crystal & symmetry & case & functional & remark & result & measured \\
\hline
In2PAs & P4/mmm & Sb on the As site, 1 in 8 & GGA-PBEsol & - & density of states within about 0.4 eV of the Fermi level 0.531 states/eV per atom & - \\
Pt5GaP & P4/mmm & Pb on the Ga site, 1 in 4 & r2SCAN+SOC & - & density of states within about 0.4 eV of the Fermi level 0.244 states/eV per atom & - \\
Cd5S2SeTe2 & Cm & (0 1 0) facet, 6.5 Å film & r²SCAN & - & electron affinity 3.83 eV & - \\
Sc3Pd7 & C2/m & - & BEEF-vdW & doubtful: it includes the strain energy of another functional's geometry & energy of formation -0.85 eV/atom & - \\
LuBiO4 & C2/c & (0 1 0) facet, 5.5 Å film & HSE & - & surface energy 1.16 J/m2 & - \\
Au8Ag3 & C2/m & - & HISS & - & density of states within about 0.4 eV of the Fermi level 0.222 states/eV per atom & - \\
MgZr2N & R3m & (11-20) facet, 4.9 Å film & GGA-PBEsol & - & surface energy 1.74 J/m2 & - \\
CaGe2O5 & Pbam & Te on the Ge site (6-fold site), 1 in 8 & HSE & - & lattice constant a 7.566 Å; lattice constant b 8.350 Å; lattice constant c 5.798 Å; mean distance from the doped site to its 6 nearest neighbours 2.134 Å; change in volume per atom 5.420 % & - \\
LaRuSn & C2/m & - & PET-OMAD-S (machine-learned potential) & - & shear modulus (Hill average) 41.06 GPa; Young's modulus (Hill average) 104.5 GPa; Poisson's ratio (Hill average) 0.273; longitudinal speed of sound in a polycrystal 3.924 km/s; transverse speed of sound in a polycrystal 2.194 km/s; elastic Debye temperature 254.7 K & - \\
Rh2Al3 & P-3m1 & - & LDA & - & computed band gap 0.00 eV & - \\
wolframite-type MgMoO4 & - & Te on the Mo site, 12.5% Te & HSE & - & computed widest gap near the Fermi level 4.127 eV; computed gap between filled and empty levels 4.127 eV & MgMoO4 (C2/m): optical gap 4.97 eV (the energy at which the edge's Urbach tails converge, from 100 to 500 K, by optical absorption, on a single crystal) \\
Mo2SSe2Te & C2/m & nanosheet, 2 layers & MGGAC & - & electron affinity 4.79 eV & - \\